a (100)-oriented HfNNbO3 surface [P21] (film 5.0 angstroms in thickness) was studied in r2SCAN, where its E_surf equals 1.35 J/m².
Substitutional Ga on the Cd site (site 4 of 4) in Cd4Se3Te5Zn4 [Pm] (Ga doping level: 12.5%) was studied in r2SCAN, where its lattice parameter a equals 7.616 Å, its lattice parameter b equals 4.339 Å, its cell length c equals 14.40 Å, its ⟨dNN⟩ (dopant site, 4-fold coordination) equals 2.739 Å and its relative change in mean atomic volume equals -0.243 %.
A 2D sheet of HSi3 [P-3m1] (1L nanosheet) was studied in WC, where its hole effective mass (harmonic mean over directions) equals 0.216 m₀.
A neutral Cu-site vacancy (8-fold site) in Cu3Se2 [Cm] (Cu-rich environment, 30 atoms per supercell) was studied in MACE-MPA-0 (machine-learned potential), where its defect formation enthalpy ΔHf equals 0.23 eV.
S3Se5Sn4 [Cm] was studied in PBE+D3(BJ), where its calculated widest gap in the density of states around EF equals 0.586 eV and its calculated HOMO-LUMO gap equals 0.586 eV.
Within SevenNet-0 (machine-learned potential), substitutional Ge on the Ga site (site 1 of 2) in As3GaIn2 [P3m1] (1-in-6 replacement) is found to have an energy of substitution of 0.68 eV.
a (11-20)-oriented N-phase sodium niobate surface (film 8.2 angstroms in thickness) was studied in PBE, where its ionisation energy equals 7.07 eV.
Within SevenNet-l3i5 (machine-learned potential), the (001) surface of Ni3In2Bi2 [C2/m] (5.2 Å film) is found to have an E_surf of 0.54 J/m².
AsW [P63mc] was studied in PBE, where its calculated band gap equals 0.00 eV.
bct tin [I4/mmm] was studied in LDA, where its density of states N(E) averaged over approximately EF ± 0.2 eV equals 0.495 states/eV per atom and its average Fermi velocity equals 16.23 10⁵ m/s.
Within r2SCAN, a 2D sheet of NbS3Se4TeW3 is found to have a heat of formation of -0.71 eV per atom.
Substitutional N on the S site in Ge2SSe [Pmn21] (1-in-8 replacement) was studied in PET-MAD-S 1.6 (machine-learned potential) (remark: doubtful: it includes the strain energy of another functional's geometry), where its energy of substitution equals 1.73 eV.
a (110)-oriented FeNiPt2 surface [Pmmm] (film 8.6 angstroms in thickness) was studied in PBEsol, where its total magnetic moment per atom equals 1.09 μB per atom.
HfZr2Ti2N5 [Immm] was studied in WC, where its density of states N(E) averaged over approximately EF ± 0.4 eV equals 0.393 states/eV per atom.
Within PBE, a (001)-oriented CoFeNi surface [P2/m] (film 6.1 angstroms in thickness) is found to have a density of states N(E) averaged over approximately EF ± 0.2 eV of 0.968 states/eV per atom, a spin polarization around the Fermi energy of -69.17 % and a largest on-site spin moment of 2.788 μ_B.
a (10-11)-oriented BaCd2P2 surface [P-3m1] (film 6.9 angstroms in thickness) was studied in PBE, where its calculated band gap equals 1.07 eV. As measured, bulk BaCd2P2 (P-3m1) has a band gap of 1.46 eV (powder, photoluminescence).